Simulation summary

Hf3Ti4N7 in Immm, #71; PET-MAD-S 1.6 (machine-learned potential); ΔE_f: -1.9 eV/atom
MoSeTe, 2D sheet, +3.6% equibiaxial in-plane strain; GGA-PBE; electron band mass: 0.50 mₑ
ordered SnS1.5Se0.5 in Imm2, #44, (001) in-plane biaxial strain of +1.5%; PET-OMat-S (machine-learned potential); atomic volume: 26 Å^3/atom
CuBr-IV, (001) in-plane biaxial strain of +2.25%; HSE06 (remark: doubtful: the cell may not be fully relaxed); theoretical bandgap: 2.4 eV [observed: unstrained CuBr (cubic, F-43m): band gap = 2.94 eV (300 K, direct)]
HfTi5C3N3 in Cm, #8, (100) in-plane biaxial strain of +1.2%; PET-MAD-S 1.6 (machine-learned potential); strain energy: 5.393 meV atom⁻¹; mean in-plane stress (negative in compression): 6.865 GPa
SrTiO3 in R3m, #160, lattice parameters set to BaTiO3 values; mBJ; theoretical min. direct gap: 3.922 eV [observed: unstrained SrTiO3 (cubic perovskite): smallest direct gap = 3.75 eV (Γ-Γ)]
Sb2S3 in C2/m, #12; PBE+D3(BJ); atomic volume: 24 Å^3/atom [observed: Sb2S3 (Pnma): volume = 24.37 Å³/atom (diffraction)]
ordered Hf0.5Zr0.5GeO4 in I-4, #82, (001) in-plane biaxial strain of -1.5%; GGA-PBE; atomic volume: 11 Å^3/atom
ordered Ga0.875Al0.125P0.75Sb0.25 in Pm, #6, (001) in-plane biaxial strain of -2%; GGA-PBEsol; theoretical bandgap: 0.0 eV
ordered In0.75Ga0.25N in P3m1, #156, (10-10) in-plane biaxial strain of +2.4%; GGA-PBEsol; atomic volume: 15 Å^3/atom
Ba2AsTaO6 in Pmm2, #25; GGA-PBEsol; ΔE_f: -2.6 eV/atom
TaVO5 in P2_1/m, #11; GGA-PBEsol; theoretical bandgap: 1.5 eV
Al13Os4 in C2/m, #12, -0.75% strain applied along the [100] axis; GGA-PBE; atomic volume: 15 Å^3/atom
cubic CaSnO3, 4 GPa; GGA-PBE; atomic volume: 13 Å^3/atom [observed: CaSnO3 (Pm-3m) at ambient pressure: volume = 10.97 Å³/atom (diffraction)]
BaFe2PBi in I4mm, #107; MACE-MPA-0 (machine-learned potential); VRH shear modulus G: 31.99 GPa; Young's modulus (Voigt–Reuss–Hill average): 82.10 GPa; elastic modulus C11: 102.8 GPa; elastic modulus C12: 30.29 GPa; elastic modulus C13: 53.61 GPa; elastic modulus C33: 88.06 GPa
rutile IrO2, -3% strain applied along the [110] axis; GGA-PBEsol; electronic density of states near the Fermi level (within about 0.2 eV): 0.458 states/eV per atom; strain energy: 15.29 meV atom⁻¹; axial stress under uniaxial loading (tensile positive): -15.88 GPa
L12 Pd3Au in Pm-3m; PET-OMAD-S (machine-learned potential) (remark: without LO-TO splitting); highest optical phonon frequency at Γ: 209 1/cm
MnFePd3Ni3 in P4mm, #99, (001) in-plane biaxial strain of -1%; GGA-PBEsol; magnetic moment: 1.2 μ_B/atom
ordered In0.25Ga0.5Al0.25As in P-4m2, #115, -2.4% strain applied along the [100] axis; GGA-PBEsol; atomic volume: 24 Å^3/atom
K3Sb in P63/mmc, +2% biaxial strain in the (0001) plane, other dimensions held; SevenNet-l3i5 (machine-learned potential); strain energy: 3.521 meV atom⁻¹; mean in-plane stress (negative in compression): 0.623 GPa
Bi2S3 in R-3m, #166; PET-OMat-S+D3(BJ) (machine-learned potential); VRH shear modulus G: 18.89 GPa; Young's modulus (Voigt–Reuss–Hill average): 48.22 GPa; elastic modulus C11: 83.33 GPa; elastic modulus C12: 27.27 GPa; elastic modulus C13: 21.51 GPa; elastic modulus C33: 39.54 GPa [observed: Bi2S3 (Pnma): Young's modulus = 41.5 GPa]
Fe2NiNO in I4mm, #107; GGA-PBE; magnetic moment: 1.4 μ_B/atom
Sr2ZrPbO6 in P4/m, #83; MACE-MPA-0 (machine-learned potential); VRH shear modulus G: 68.29 GPa; Young's modulus (Voigt–Reuss–Hill average): 173.4 GPa; elastic modulus C11: 188.5 GPa; elastic modulus C12: 85.38 GPa; elastic modulus C13: 81.47 GPa; elastic modulus C33: 267.9 GPa
LuBi2O4Cl in P4/mmm, #123, (001) in-plane biaxial strain of -1%; GGA-PBE (remark: without LO-TO splitting); highest optical phonon frequency at Γ: 545 1/cm